With HSE, we obtain for MnP-type tungsten phosphide ((010) biaxial strain, ε = +2%) a computed band gap of 0.00 eV. Experiment gives unstrained WP (Pnma) a band gap of 0 eV (a metal, no gap).

With LDA, we obtain for VTa2B2 (P4/mbm) (at the lattice parameters of VMo2B2) a density of states within about 0.2 eV of the Fermi level of 0.296 states/eV per atom.

With r2SCANh+SOC, we obtain for SnMoS4 (R3m) a computed band gap of 0.56 eV.

Calculations on Na3TeF (Pm-3m) ((001) biaxial strain, ε = -2.4%) with MACE-MPA-0 (machine-learned potential) (remark: without LO-TO splitting) yield a highest zone-center phonon of 260 cm⁻¹.